Compound	Symmetry	System	Theory	Remark	Result	expt.
ordered LiCaSb0.5As0.5	Pmm2	uniaxial strain ∥ [100]: -2.4%	PBE	-	DOS within ~0.2 eV of EF 0.262 states/eV per atom; strain-induced change in total energy 2.980 meV/atom; uniaxial tensile stress (negative in compression) -1.320 GPa	-
V2Ti6Cs2O17	C2/m	-	PBE+U	-	a-axis lattice constant 16.86 angstrom; b 3.843 angstrom; lattice constant c 12.12 angstrom; angle β between the conventional lattice vectors a and c 98.80 °	-
GeSb2Te4	-	sheet, +3% biaxial strain in its plane	PBE	-	strain-induced change in total energy 12.03 meV/atom; average in-plane stress (tensile positive) 2.823 N/m	-
PbBrI	R3m	(0001)-plane biaxial strain: +1.2%	optB88-vdW	-	mean atomic volume 41 Å^3/atom	-
In5Cl9	R-3c	3 GPa	PET-OMat-S (machine-learned potential)	-	mean atomic volume 26 Å^3/atom	In5Cl9 (R-3c) at ambient pressure: volume 28.01 Å³/atom (diffraction)
Co2Ni3Cu2	Cm	-	EAM (force field)	-	mean atomic volume 11 Å^3/atom	-
ordered Hf0.5Zr0.5N	C2/m	-	BLYP	-	DOS within ~0.2 eV of EF 0.264 states/eV per atom	-
hcp Al	P63/mmc	-	revPBE	-	mean atomic volume 17 Å^3/atom	Al (Fm-3m): volume 16.41 Å³/atom (diffraction)
ordered CdSn0.5Ge0.5O3	R3	-	BLYP	-	theoretical minimum direct energy gap 0.719 eV	-
HfNbN2	P4/mmm	-	PBEsol	-	elastic stiffness coefficient c33 670.9 GPa; elastic stiffness coefficient c44 112.7 GPa; Poisson's ratio (Hill) 0.277; aggregate compressional wave velocity VP 6.807 km/s; vt (polycrystal) 3.780 km/s; Debye temperature (elastic) 564.8 K	-
germanium dioxide (GeO2)	I41/amd	-	PBE	doubtful	structural energy difference relative to the P41212 form 55.80 meV/atom	-
ordered HgS0.6Se0.2Te0.2	R3m	(0001)-plane biaxial strain: -1.5%	CHGNet 0.3.0 (machine-learned potential)	-	strain-induced change in total energy 1.786 meV/atom; avg. in-plane stress (+ = tension) -0.672 GPa	-
hafnium diboride (HfB2)	P6/mmm	in the unit cell of NbB2	TPSS	-	DOS within ~0.2 eV of EF 0.092 states/eV per atom	-
ordered Cd0.5Zn0.5S0.5Se0.5	P-6m2	in the unit cell of PbZnSSe	HSE06	-	theoretical energy band gap 0.3 eV	Cd0.5Zn0.5S0.5Se0.5 (wurtzite, P63mc): band gap 2.45 eV (film, 300 K, optical transmission)
ordered Cd0.5Zn0.5F2	-	ultrathin sheet, uniaxially strained by +3.6% along a shortest lattice vector	HSE06@PBE	-	E_vac − E_CBM 4.3 eV	-
Fe2VTi	P4/mmm	uniaxial strain ∥ [001]: +3.6%	LDA	-	magnetic moment per atom 0.1 μB/atom	-
monoclinic hafnium oxide	P21/c	-	HSE06	-	theoretical minimum direct energy gap 5.655 eV	smallest direct gap 5.61 eV (monoclinic, powder, 300 K, diffuse reflectance)
Pb3CdSeTe3	P4/mmm	-	PBE	doubtful	DOS within ~0.2 eV of EF 0.083 states/eV per atom	-
PdPt2Fe6Mn	P4mm	uniaxial strain ∥ [001]: +1%	PBEsol	-	DOS within ~0.2 eV of EF 0.906 states/eV per atom; spin polarization near EF -18.22 %; maximum spin magnetic moment on a single atom 2.880 Bohr magnetons; strain-induced change in total energy 0.506 meV/atom; uniaxial tensile stress (negative in compression) 1.167 GPa	-
ordered Mg0.5Zn0.5Sn2O5	Amm2	-	MACE-MPA-0 (machine-learned potential)	-	mean atomic volume 13 Å^3/atom	-
Cr3Mo4TiN8	P3m1	2 GPa	PBEsol	-	mean atomic volume 9 Å^3/atom	-
WVC2	Pmm2	-	PET-MAD-S 1.6 (machine-learned potential)	-	frequency of the lowest Γ-point optical mode (negative values denote imaginary frequencies) 229.3 cm-1	-
NiTiSi2	P4/mmm	-	PBE	-	formation energy -0.5 eV per atom	-
tetragonal perovskite barium titanate	-	-	PBE	-	structural energy difference relative to the Pm-3m form -10.13 meV/atom	-